V3CrPt2Ni10 [Pmm2] by PBE → cell length a 4.149 Å, b lattice parameter 10.20 Å, c 4.470 Å
La3Ti2N3O4 [I-4m2] by PBEsol → cell length a 3.904 Å, c 20.53 Å, density ρ 6.563 g/cm^3, mean NN distance 2.132 Å
InBiSe [P3m1], (0001)-plane biaxial strain: -0.8% by PBE+D3(BJ) → cell length a 4.064 Å, c 23.00 Å, density ρ 8.132 g/cm^3, mean NN distance 2.979 Å, shortest center-to-vertex distance in the In coordination polyhedron 2.846 Å, longest center-to-vertex distance in the In coordination polyhedron 3.151 Å
Sn3PtS8 [R-3m], (0001)-plane biaxial strain: +1.6% by PBEsol → cell length a 7.424 Å, c 17.43 Å, density ρ 4.837 g/cm^3, mean NN distance 2.467 Å, shortest center-to-vertex distance in the Pt coordination polyhedron 2.382 Å, longest center-to-vertex distance in the Pt coordination polyhedron 2.382 Å
L11 NiCu, under uniaxial strain of -1.6% in the [1-100] direction by LDA → cell length a 2.417 Å, c 12.09 Å, density ρ 9.848 g/cm^3, mean NN distance 2.417 Å, shortest center-to-vertex distance in the Cu coordination polyhedron 2.417 Å, longest center-to-vertex distance in the Cu coordination polyhedron 2.461 Å
ScAlN2 [R-3m] by PBEsol → cell length a 3.032 Å, c 14.68 Å, density ρ 4.261 g/cm^3, mean NN distance 2.111 Å, shortest distance between aluminum and a neighbouring atom 2.085 Å
PtCu2 [Immm] by PBE → cell length a 2.728 Å, b lattice parameter 3.661 Å, c 7.970 Å, average Cu-site bond length (12 nearest neighbors) 2.657 Å
Li3Al2 [R-3m], (0001)-plane biaxial strain: +1% by PBEsol → cell length a 4.486 Å, c 14.10 Å, density ρ 1.517 g/cm^3, mean NN distance 2.742 Å, longest center-to-vertex distance in the Li coordination polyhedron 3.248 Å, lattice strain perpendicular to the (0001) planes -0.067 %; vs experiment: unstrained Li3Al2 (R-3m): a = 4.482, c = 14.18 Å (powder X-ray diffraction)
MgPb4SSe4 [I4mm] by PBE → cell length a 4.312 Å, c 30.18 Å, density ρ 7.107 g/cm^3, mean NN distance 2.856 Å
cubic rhenium trioxide by PBE → cell length a 3.794 Å; vs experiment: a = 3.742 Å (ReO3 type, simple cubic)
WMoGeSi3 [P4mm] by PBE → cell length a 3.254 Å, c 15.97 Å, density ρ 8.580 g/cm^3, mean NN distance 2.620 Å, shortest center-to-vertex distance in the Si coordination polyhedron 2.587 Å, longest center-to-vertex distance in the Si coordination polyhedron 2.777 Å
thallium chloride [Fm-3m] by PBE → cell length a 6.529 Å, density ρ 5.724 g/cm^3, mean NN distance 3.264 Å; vs experiment: density = 6.37 g/cm³ (NaCl structure); TlCl (Fm-3m): a = 6.3 Å (film)
Ni2Cu2CdGe [P-6m2] by PBE → cell length a 4.271 Å, c 5.148 Å, density ρ 8.771 g/cm^3, mean NN distance 2.488 Å
TiWO5 [Pmn21] by PBE → cell length a 3.814 Å, b lattice parameter 3.918 Å, c 12.69 Å, density ρ 5.458 g/cm^3, mean NN distance 1.817 Å
RuCuAl4 [Cmmm], -0.5% biaxial strain in the (100) plane by r2SCAN → cell length a 4.423 Å, b lattice parameter 8.426 Å, c 4.441 Å, density ρ 5.469 g/cm^3, mean NN distance 2.576 Å, shortest center-to-vertex distance in the Al coordination polyhedron 2.563 Å
metatelluric acid [P212121], (001)-plane biaxial strain: -2.25% by r2SCAN+D3(BJ) → cell length a 4.541 Å, b lattice parameter 7.518 Å, c 8.781 Å, density ρ 4.289 g/cm^3, mean NN distance 1.320 Å, shortest center-to-vertex distance in the H coordination polyhedron 0.985 Å
Ge3Si2C [P3m1], (0001)-plane biaxial strain: -0.5% by PBE → cell length a 3.736 Å, c 9.305 Å, density ρ 4.224 g/cm^3, mean NN distance 2.211 Å, shortest center-to-vertex distance in the Ge coordination polyhedron 2.007 Å, longest center-to-vertex distance in the Ge coordination polyhedron 2.444 Å
MgZn3O4 [P3m1], (0001)-plane biaxial strain: +1.2% by PBEsol → cell length a 3.290 Å, c 20.46 Å, density ρ 4.925 g/cm^3, mean NN distance 1.982 Å, shortest center-to-vertex distance in the O coordination polyhedron 1.973 Å, longest center-to-vertex distance in the O coordination polyhedron 1.995 Å
GeSn3S5Se3 [Pm], +0.8% biaxial strain in the (001) plane by PBE+D3(BJ) → cell length a 6.406 Å, b lattice parameter 3.706 Å, c 11.59 Å, density ρ 4.985 g/cm^3, mean NN distance 2.568 Å, shortest center-to-vertex distance in the S coordination polyhedron 2.452 Å
InGaAsSb [Pmm2], under uniaxial strain of +2.4% in the [100] direction by PBE → cell length a 4.465 Å, b lattice parameter 4.394 Å, c 6.157 Å, density ρ 5.240 g/cm^3, mean NN distance 2.641 Å, shortest center-to-vertex distance in the Sb coordination polyhedron 2.680 Å
Ge3Si3N8 [P-6], (0001)-plane biaxial strain: +1.5% by PBEsol → cell length a 7.951 Å, c 2.976 Å, density ρ 4.221 g/cm^3, mean NN distance 1.778 Å, shortest center-to-vertex distance in the Ge coordination polyhedron 1.830 Å, longest center-to-vertex distance in the Ge coordination polyhedron 1.874 Å
Zr2CN [P4/mmm] by PBEsol → cell length a 3.263 Å, c 4.611 Å, density ρ 7.050 g/cm^3, mean NN distance 2.306 Å, shortest center-to-vertex distance in the C coordination polyhedron 2.306 Å, longest center-to-vertex distance in the C coordination polyhedron 2.307 Å
Ca2Mg2HfScGe4 [Amm2], (001)-plane biaxial strain: -0.8% by PBEsol → cell length a 4.063 Å, b lattice parameter 10.17 Å, c 9.830 Å, density ρ 5.256 g/cm^3, mean NN distance 2.705 Å, shortest center-to-vertex distance in the Ge coordination polyhedron 2.437 Å
PtNiSi4 [R-3m], at a pressure of 2.5 GPa by PBEsol → cell length a 3.942 Å, c 19.20 Å, density ρ 7.060 g/cm^3, mean NN distance 2.352 Å, average Pt-site bond length (8 nearest neighbors) 2.460 Å
disodium hydrogen phosphate [P21], under uniaxial strain of -0.5% in the [010] direction by r2SCAN → cell length a 5.389 Å, b lattice parameter 6.781 Å, c 5.441 Å, density ρ 2.640 g/cm^3, mean NN distance 1.587 Å, shortest center-to-vertex distance in the Na coordination polyhedron 2.266 Å; vs experiment: unstrained Na2HPO4 (nahpolite, P21/m): density = 2.58 g/cm³
delta-Al3Ni2 [P-3m1] by PBE → cell length a 4.042 Å, c 4.905 Å, density ρ 4.746 g/cm^3, mean NN distance 2.444 Å; vs experiment: a = 4.04 Å (δ, hP5), density = 4.9 g/cm³
CdBiS2Cl [Pnma], (100)-plane biaxial strain: -1% by PBEsol → cell length a 9.496 Å, b lattice parameter 3.915 Å, c 12.40 Å, density ρ 6.068 g/cm^3, mean NN distance 2.607 Å, shortest center-to-vertex distance in the Cl coordination polyhedron 2.664 Å; vs experiment: CdBiS2Cl (Pnma): a = 9.541 Å (293.15 K, X-ray diffraction, on the paper's own axes)
PtPdGeSi [Pmc21], under uniaxial strain of +0.8% in the [001] direction by r2SCAN → cell length a 3.581 Å, b lattice parameter 6.123 Å, c 5.713 Å, density ρ 10.66 g/cm^3, mean NN distance 2.464 Å, shortest center-to-vertex distance in the Pt coordination polyhedron 2.485 Å
Ti8CN3 [P2/m] by r2SCAN → cell length a 4.967 Å, b lattice parameter 3.055 Å, c 9.907 Å, density ρ 4.827 g/cm^3, mean NN distance 2.079 Å, interaxial angle β in the conventional cell 90.02 degrees
CO2 [Ima2], -2% biaxial strain in the (010) plane by PBEsol → cell length a 8.428 Å, b lattice parameter 6.565 Å, c 3.956 Å, density ρ 2.671 g/cm^3, mean NN distance 1.378 Å, shortest center-to-vertex distance in the C coordination polyhedron 1.371 Å; vs experiment: unstrained CO2 (solid, Pa-3): density = 1.6 g/cm³ (solid CO2, low temperature)
Ho2Ni14Sn3 [R-3m] by PBE → cell length a 8.577 Å, c 12.66 Å
MgZnO2 [P3m1], +1.6% biaxial strain in the (0001) plane by PBE → cell length a 3.351 Å, c 15.37 Å, density ρ 4.055 g/cm^3, mean NN distance 2.008 Å, shortest center-to-vertex distance in the Zn coordination polyhedron 2.014 Å, longest center-to-vertex distance in the Zn coordination polyhedron 2.032 Å